Simulation summary

WNbSi (Pmmn) / PET-MAD-S 1.6 (machine-learned potential) (remark: doubtful: it relaxed to a cell whose proportions differ from the given one's by over 8%) / lowest ω_opt(Γ) (< 0 if imaginary): 129.6 cm⁻¹
SrHfO3 (Cmcm), +3% biaxial strain in the (010) plane / DD-r2SCANH / theoretical minimum direct energy gap: 6.396 eV; vs measured: SrHfO3 (Pnma): band gap 6.1 eV (film, spectroscopic ellipsometry)
Sn2S3Se (No. 164) / HSE06+D3(BJ) / theoretical band-gap energy: 1.99 eV
ThSe2Cl2 (No. 12), under biaxial strain of +1.5% in the (001) plane / r2SCAN+rVV10 / theoretical band-gap energy: 1.28 eV
CsGeSe3 (No. 2) / rev-vdW-DF2 / theoretical minimum direct energy gap: 1.446 eV
Hf3Pt2SSe9 (No. 156), lattice fixed to that of Hf3Zr2SSe9 / rVV10 (remark: without LO-TO splitting) / maximum zone-center phonon frequency (no LO-TO splitting): 282 cm⁻¹
Zr3S2Se4 (No. 164) / r2SCAN+D3(BJ) / average volume per atom: 24.6 Å^3/atom
Sn3STe5 (No. 146) / LDA (remark: doubtful: it includes the strain energy of another functional's geometry) / ΔH_f: -0.12 eV atom⁻¹
NaAlSnTe2Se2 (No. 5) / LDA / ΔH_f: -0.55 eV atom⁻¹
NbO (niobium monoxide) (No. 221), uniaxially strained by -1% along [111] / HSE06 / average volume per atom: 12.3 Å^3/atom; vs measured: unstrained NbO (Pm-3m): volume 12.44 Å³/atom (diffraction)
YZnNiGe2 (No. 119) / r2SCAN+rVV10 (remark: doubtful: it includes the strain energy of another functional's geometry) / ΔH_f: -0.63 eV atom⁻¹
Sn5S4Te (No. 166) / HSE06 / theoretical band-gap energy: 0.00 eV
CaZrN2 (No. 166) / r²SCAN / lowest ω_opt(Γ) (< 0 if imaginary): 132.3 cm⁻¹ / directionally averaged lattice thermal conductivity κ_L at 300 K: 13.34 W/m-K / in-plane (⊥ c) lattice thermal conductivity at 300 K: 15.31 W/m-K / lattice contribution to the c-axis thermal conductivity at 300 K: 9.398 W/m-K / mean phonon thermal conductivity κ_ph at 300 K, excluding phonon-isotope scattering: 13.71 W/m-K
Ga3AlAs2Sb2 (P3m1) / PBEsol / single-crystal elastic constant C44: 27.75 GPa / Poisson's ratio (Voigt–Reuss–Hill average): 0.262 / Vickers hardness (empirical model): 5.088 GPa / longitudinal sound velocity v_l (polycrystalline): 4.520 km/s / transverse wave speed c_T in a polycrystalline solid: 2.568 km/s / elastic-constant Debye temperature T_D: 288.5 K
HgGa4P4Se (R3m), +0.75% biaxial strain in the (0001) plane / r²SCAN / theoretical minimum direct energy gap: 1.184 eV
Al4AsP3 (P3m1) / PBEsol / volumetric mass density: 2.719 g/cc / average nearest-neighbour interatomic distance: 2.383 Å / cell parameter a: 3.898 Å / c-axis length: 12.80 Å / ⟨d_NN⟩ (P site, 4-fold coordination): 2.379 Å
InGaAl3P5 (No. 44), under biaxial strain of +1% in the (001) plane / HISS / theoretical minimum direct energy gap: 2.583 eV
KCdI2Br (No. 123) / LDA / lowest ω_opt(Γ) (< 0 if imaginary): -47.14 cm⁻¹
GaAlN2 (No. 166), uniaxially strained by +2.4% along [11-20] / r²SCAN / strain energy E_s: 7.247 meV atom⁻¹ / σ_uniaxial (tensile > 0): 10.64 GPa
BaSrMgB2S6 (No. 8), under biaxial strain of -2% in the (100) plane / r2SCAN+D3(BJ)-ATM / average electronic part of the relative permittivity: 4.747 / orientationally averaged refractive index in the long-wavelength limit: 2.179
BaRh3B2 (P6/mmm), -1% biaxial strain in the (0001) plane / r2SCAN+SOC / density of states within about 0.2 eV of the Fermi energy: 0.312 states/eV per atom / strain energy E_s: 3.558 meV atom⁻¹ / mean in-plane stress σ_∥ (positive = tensile): -4.084 GPa
YTlSe2 (No. 194), under biaxial strain of -2% in the (0001) plane / PBEsol / lowest ω_opt(Γ) (< 0 if imaginary): 36.50 cm⁻¹ / average electronic part of the relative permittivity: 8.952 / orientationally averaged refractive index in the long-wavelength limit: 2.992 / Δn (n_e − n_o): 0.208
ScNb5 (No. 65) / HSE06 / theoretical band-gap energy: 0.00 eV
Be4S3O (No. 8) / PBEsol (remark: doubtful: the cell and its end members may not have kept one structure) / E_mix (ref. BeO and BeS, both P63mc): 192.1 meV atom⁻¹